monoclinic GaAl5InP4Sb3 (space group Cm, No. 8) / vdW-DF-C09 (remark: doubtful: it includes the strain energy of another functional's geometry) / E_mix (ref. InGa6P4Sb3 and InAl6P4Sb3, both Cm) 6.821 meV atom⁻¹
monoclinic Ti4PAsBiSb (space group P2/m, No. 10) / HSE06 / volume 18.8 Å3/atom
trigonal Zn4SSe3 (space group P3m1, No. 156) / LDA+U / calculated band gap 1.56 eV
monoclinic LiO8 (space group Cm, No. 8), at 3 GPa / HSE06 (remark: doubtful: it relaxed to a cell whose proportions differ from the given one's by over 8%) / frequency of the lowest Γ-point optical mode (negative values denote imaginary frequencies) 60.81 cm-1
cubic In4PBi3 (space group P-43m, No. 215), on the lattice of In4AsBi3 / optB88-vdW (remark: without LO-TO splitting) / top zone-centre optical mode 233 cm-1
La2Ir2Cu (space group Immm) / HSE06 / DOS within ~0.2 eV of E_F 0.448 states/eV per atom
tetragonal GaAgSiSe4 (space group I-4, No. 82) / HISS / calculated minimum direct energy gap 3.338 eV
trigonal MoWS3Se (space group P3m1, No. 156), +1.2% uniaxial strain along [0001] / HSE06+D3(BJ) / calculated band gap 1.14 eV
tetragonal GaMnGe (space group P4/nmm, No. 129), -1.2% biaxial strain in the (100) plane / r²SCAN / net magnetization 0.99 μB per atom; vs experiment: unstrained GaMnGe (P4/nmm): saturation moment per atom 0.5533 μB (4.2 K, saturation magnetization)
rhombohedral cesium nitrate (CsNO3) (space group R32, No. 155) / PBEsol / volume 22.7 Å3/atom; vs experiment: CsNO3 (P31): volume 18.00 Å³/atom (diffraction)
K2FeGeTe4 (space group I-42m), -1% uniaxial strain along [001] / r²SCAN (remark: doubtful: the gap is so narrow that the bands may be crossed or inverted) / calculated band gap 0.14 eV
RbKBaSnI6 (space group R3) / r²SCAN / hole conductivity effective mass (directional harmonic mean) 1.233 m_e / highest phonon frequency at q = 0 for the cell used in the calculation 105.0 cm-1 / E_mix (ref. K2BaSnI6 and Rb2BaSnI6, both R3) 1.701 meV atom⁻¹
HfGe (space group Cmcm) / PBEsol (remark: doubtful) / average electron speed at the Fermi level 4.671 10⁵ m/s
CaMgTe2 (space group P4/mmm) / optB88-vdW / E_mix (ref. CaTe and MgTe, both Fm-3m) 40.75 meV atom⁻¹
rhombohedral AlCdSbSe (space group R3m, No. 160), -1.2% biaxial strain in the (0001) plane / r²SCAN / calculated minimum direct energy gap 0.852 eV
cinnabar-type mercury selenide, +3% biaxial strain in the (11-20) plane, other dimensions held / r2SCAN+D3(BJ)-ATM / energy relative to the unstrained structure 7.030 meV atom⁻¹ / mean in-plane stress σ_∥ (positive = tensile) 1.264 GPa